Computed values

Crystal & Symmetry & Case & Theory & Remark & Result & measured \\
\hline
TaMo2S6 & Cmcm & - & DFT (r2SCAN) & - & bulk modulus 43 GPa & - \\
BiLuTeO6 & P212121 & - & DFT (r2SCAN) & - & rigidity modulus 55 GPa & - \\
ScMgAl2 & P4/mmm & (111) surface & DFT (r2SCAN) & - & surface energy 1.38 J/m^2 & - \\
Ti3ZrPb2Ca2O12 & P1 & - & r2SCANh & - & calculated band gap Eg 2.78 eV & - \\
AlNaGe3 & Pnma & - & HSE06+D3 & - & formation energy per atom -0.08 eV per atom & - \\
spinel In5CuS8 & - & - & DFT (r2SCAN) & - & bulk modulus 76 GPa & - \\
InCuGe2N4 & I-4 & temperature: 300, grain: 20 & Boltzmann equation in PET-MAD, on a structure that the potential relaxed and DFT didn't & without scattering by electrons; metallic, and in good metals electrons carry most of the heat; the lattice part leaves out scattering by electrons, so may be too high & mean lattice thermal conductivity κL at room temperature (BTE, machine learning potential) 11.57 W/(m·K); highest principal lattice thermal conductivity at room temperature from the Peierls–Boltzmann equation with a machine-learned force field 12.98 W/(m·K); lattice contribution to the thermal conductivity at room temperature, minimized over direction (Boltzmann equation, ML interatomic potential) 10.86 W/(m·K); ratio of κL along the most conductive direction to that along the least conductive at room temperature (Boltzmann transport, ML interatomic potential) 1.20; isotropic average of κl at room temperature in the absence of isotopic disorder (MLFF-based Boltzmann transport calculation) 11.71 W/(m·K); lattice thermal conductivity along the a axis at room temperature from the Boltzmann transport equation with a machine learning interatomic potential 10.86 W/(m·K) & - \\
GaLiAs4 & F222 & - & G0W0 from r2SCAN & - & calculated G0W0 band gap used for the scissor correction of the spectrum 1.91 eV; calculated G0W0 band gap 1.91 eV & - \\
ZnO & F-43m & - & DFT (r2SCAN) & - & density 5.73 g/cm³; E_hull (compound itself excluded from the hull) 9 meV atom⁻¹; cohesive energy of the solid 3.78 eV per atom & ZnO (P63mc): cohesive energy = 3.8 eV per atom (heat of atomization, solid oxide); ZnO (zincite, P63mc): density = 5.606 g/cm³ \\
ScSiSe & P4/nmm & - & DFT (r2SCAN) & - & net magnetization 0.00 μ_B/atom & - \\
Nb8MoC9 & I4/mmm & - & DFT (r2SCAN) & - & mean atomic volume 11.2 Å^3/atom & - \\
La2Pb6Ca7Ge6Si3O34 & Pm & - & DFT (r2SCAN) & - & formation energy per atom -2.52 eV per atom & - \\
NbTiCa2O6 & P21/c & - & DFT (r2SCAN) & - & bulk modulus 184 GPa & - \\
Ga3InN4 & P63mc & temperature: 300 & Boltzmann equation in PET-MAD, on a structure that the potential relaxed and DFT didn't & - & mean lattice thermal conductivity κL at room temperature (BTE, machine learning potential) 78.91 W/(m·K); highest principal lattice thermal conductivity at room temperature from the Peierls–Boltzmann equation with a machine-learned force field 86.65 W/(m·K); lattice contribution to the thermal conductivity at room temperature, minimized over direction (Boltzmann equation, ML interatomic potential) 75.05 W/(m·K); ratio of κL along the most conductive direction to that along the least conductive at room temperature (Boltzmann transport, ML interatomic potential) 1.15; isotropic average of κl at room temperature in the absence of isotopic disorder (MLFF-based Boltzmann transport calculation) 86.83 W/(m·K); phonon ⟨Γ/ω⟩ at room temperature (MLIP, BTE) 0.30 % & In0.25Ga0.75N (alloy, P63mc): thermal conductivity = 2.8 W/(m K) (film, 608 nm, 295 K, time-domain thermoreflectance) \\
Nb2TiB4 & Immm & - & DFT (r2SCAN) & - & ρ(300 K) 9.6 μΩ·cm & - \\
Cd2TiSb & P4/nmm & - & DFT (r2SCAN) & - & mean atomic volume 22.1 Å^3/atom & - \\
Al2SeO6 & P-31m & temperature: 300, mass of: Al, mass: 13.5 & Boltzmann equation in r2SCAN, with Al's mass set to 13.5 & - & κl,avg (300 K, BTE, r2SCAN, mass of one element modified) 38.11 W/(m·K); maximum directional κL at room temperature from the r2SCAN phonon Boltzmann transport equation with one element's mass modified 48.46 W/(m·K); lowest directional κL at room temperature (r2SCAN, phonon BTE, mass of one element altered) 32.93 W/(m·K); lattice thermal conductivity anisotropy κ_max/κ_min at room temperature with one element's mass changed (BTE, r2SCAN) 1.47; κ_lat (avg., isotopically pure, 300 K, r2SCAN-BTE, mass of one element modified) 39.33 W/(m·K); mean relative phonon linewidth at room temperature (BTE, r2SCAN, one element's mass changed) 0.57 % & - \\
GaSiTe & R-3m & temperature: 300 & Boltzmann equation in PET-MAD, on a structure that the potential relaxed and DFT didn't & - & mean lattice thermal conductivity κL at room temperature (BTE, machine learning potential) 28.71 W/(m·K); highest principal lattice thermal conductivity at room temperature from the Peierls–Boltzmann equation with a machine-learned force field 41.48 W/(m·K); lattice contribution to the thermal conductivity at room temperature, minimized over direction (Boltzmann equation, ML interatomic potential) 3.17 W/(m·K); ratio of κL along the most conductive direction to that along the least conductive at room temperature (Boltzmann transport, ML interatomic potential) 13.09; isotropic average of κl at room temperature in the absence of isotopic disorder (MLFF-based Boltzmann transport calculation) 33.09 W/(m·K); phonon ⟨Γ/ω⟩ at room temperature (MLIP, BTE) 0.47 % & - \\
Ti2PbBaO6 & P3m1 & - & DFT (r2SCAN) & - & formation energy per atom -2.96 eV per atom & - \\
(113) Al4CuSc surface & P4/mmm & - & DFT (r2SCAN) & - & surface energy 1.23 J/m^2 & - \\
cadmium gallate spinel & - & - & hybrid DFT (HSE06) & - & calculated band gap Eg 3.40 eV & band gap = 3.5 eV (powder, diffuse reflectance) \\
half-Heusler NiErSb & - & - & DFT (r2SCAN) & - & density 9.38 g/cm³ & - \\
(110) Sn3Ge surface & P-4m2 & - & DFT (r2SCAN) & - & VBM depth below vacuum 4.66 eV & - \\
RbCuO & I4/mmm & - & r2SCAN+U & - & mean atomic volume 21.7 Å^3/atom & volume = 22.04 Å³/atom (diffraction) \\